Calculations on a neutral In vacancy in InGaTe2 (P-6m2) (32-atom cell, from the pure elements) with MACE-MPA-0+D3(BJ) (machine-learned potential) yield a formation enthalpy of 1.61 eV. Calculations on a sheet of MoSeTe (P-3m1) (2 layers) with HSE06@PBE yield a calculated bandgap of 1.16 eV. Calculations on a neutral indium-on-yttrium antisite defect (site 1 of 2) in Y2ScInN4 (yttrium scandium indium nitride) (R3m) (periodic cell with 32 atoms) with LAK yield a calculated widest gap in the density of states around E_F of 1.776 eV and a calculated electronic gap between occupied and empty levels of 1.776 eV. With DFT (PBEsol), we obtain for ZnSiN2 (P3m1) an incompressibility of 184 GPa. Calculations on the (0001) surface of intermetallic WMo2 (P-3m1) (thickness t = 13.6 Å) with DFT-LDA yield a calculated bandgap of 0.00 eV. Calculations on Ga2AlInO6 (Cm) with DFT (r2SCAN) (remark: doubtful: it includes the strain energy of another functional's geometry) yield an enthalpy of mixing ΔH_mix from the Cm end members GaAlO3 and GaInO3 of -27.21 meV/atom. With DFT-LDA, we obtain for the (100) surface of AgCuS (silver copper sulfide) (Cmcm) (thickness t = 5.8 Å) an electron affinity (EA) of 4.03 eV. With RPBE, we obtain for the (010) surface of Pt4InSb (C2/m) (4.0 Å film) (remark: doubtful: it includes the strain energy of another functional's geometry) a γ_surf of 1.09 J/m2. With DFT (PBE), we obtain for the (100) surface of YPd2Sb2 (yttrium palladium antimonide) (P4/nmm) (thickness t = 8.9 Å) an average nearest-neighbor distance ⟨d_NN⟩ of 2.743 Å, a film thickness (nucleus to nucleus) of 7.676 Å and a smallest interatomic separation of 2.706 Å. Calculations on Na5Li3O4 (sodium lithium oxide) (P-43m) with AM05 (remark: doubtful: it includes the strain energy of another functional's geometry) yield an enthalpy of mixing ΔH_mix from the Fm-3m end members Li2O and Na2O of 114.0 meV/atom. With DFT-LDA, we obtain for intermetallic NiAgCu2 (P-3m1) a DOS within ~0.2 eV of E_F of 0.579 states/eV per atom and a mean Fermi speed of 5.073 10⁵ m/s. With DFT (r2SCAN), we obtain for MgSiTe3 (R3m) a DOS within ~0.2 eV of E_F of 0.438 states/eV per atom. Calculations on the (100) surface of Li2GeO3 (Cmc21) (thickness t = 14.4 Å) with HSE06@PBE yield an ionization potential (IP) of 7.55 eV. With DFT (PBE), we obtain for the (11-20) surface of intermetallic AuAg (R-3m) (thickness t = 4.4 Å) a WF of 4.78 eV. With DFT (PBEsol), we obtain for Zr2HfTiO8 (zirconium hafnium titanium oxide) (P1) an enthalpy of mixing ΔH_mix from the Pc end members ZrTiO4 and ZrHfO4 of 14.06 meV/atom. Calculations on Se substituting for N (site 8 of 8) in GeSi5N8 (Pm) (1 in 16) with DFT (PBE) yield a lattice parameter a of 7.912 Å, a b of 3.015 Å, a lattice parameter c of 7.986 Å, a mean dopant–neighbour distance over the 3 closest atoms of 2.221 Å and a relative change in volume per atom of 6.427 %. With DFT (PBEsol), we obtain for the (11-20) surface of wurtzite InN (P63mc) (thickness t = 3.5 Å) a calculated bandgap of 1.09 eV. As measured, bulk InN (P63mc) has a band gap of 0.7 eV (photoluminescence). Calculations on Mo4S5Se3 (P3m1) with PBE+D3(BJ) yield a lattice parameter a of 3.195 Å and a lattice parameter c of 24.63 Å. With SevenNet-l3i5 (machine-learned potential), we obtain for the (010) surface of InAlO3 (Cc) (12.3 Å film) a γ_surf of 1.17 J/m2. With PET-OMat-S (machine-learned potential), we obtain for AgGaTe2 (I-42d) an average volume per atom of 31.7 Å3/atom. As measured, it has a volume of 29.51 Å³/atom (diffraction). With DFT-LDA, we obtain for the (0001) surface of Sn (P63/mmc) (H-passivated thin film, t = 15.4 Å) a WF of 4.50 eV. Calculations on a neutral gallium vacancy (site 2 of 3) in Ga3AlP3As (R3m) (32-atom supercell, referenced to the pure elements) with SevenNet-l3i5 (machine-learned potential) yield a formation enthalpy of 2.34 eV. Calculations on LiBiCl4 (lithium bismuth chloride) (C2/m) with LDA (VWN) yield a calculated minimum direct band gap of 2.848 eV. With LAK, we obtain for the (110) surface of cubic CdSe (F-43m) (thickness t = 11.0 Å) (remark: doubtful: it includes the strain energy of another functional's geometry) a γ_surf of 0.41 J/m2.